When Cu1 Mg2 [Fddd, no. 70] is calculated with r²SCAN, the calculated band gap is 0.00 eV. When Cu1 Mg2 (Fddd) is measured, the band gap is 0 eV (metallic, no gap).
We ran HSE06 on Br6 Mn1 Np1 [R-3, no. 148] and found that its calculated band gap is 2.43 eV.
When Br6 La4 Si1 [Pbam, no. 55] is calculated with HSE06, the calculated band gap is 0.00 eV.
We ran HSE06 on Al1 B1 O4 Pb1 [Pnma, no. 62] and found that its calculated band gap is 4.05 eV.
When Ga2 Ni1 Se4 [P1, no. 1] is calculated with HSE06, the calculated band gap is 1.89 eV.
When Ca1 Eu1 Fe1 Nb1 O6 [F-43m, no. 216] is calculated with HSE06, the calculated band gap is 0.60 eV.
When Al1 O6 Pd1 Sr2 [I4/m, no. 87] is calculated with r²SCAN, the calculated band gap is 0.00 eV.
When BiB3S6 [P1] is calculated with HSE06, the calculated band gap is 1.76 eV.
We ran HSE06 on O2 Ta1 [Pbca, no. 61] and found that its calculated band gap is 0.48 eV. Experimentally, O2 Ta1 (P42/mnm) has a band gap of 0.3 eV (film, spectroscopic ellipsometry).
We ran HSE06 on Ag2SiTe4 [I-42m] and found that its calculated band gap is 0.00 eV.
We ran r²SCAN+rVV10 on Ba2 Ca1 Np1 S6 [P21/c, no. 14] and found that its calculated band gap is 1.23 eV.
We ran r²SCAN+rVV10 on Cs2KNp2S7 [I4/mmm] and found that its calculated band gap is 0.00 eV.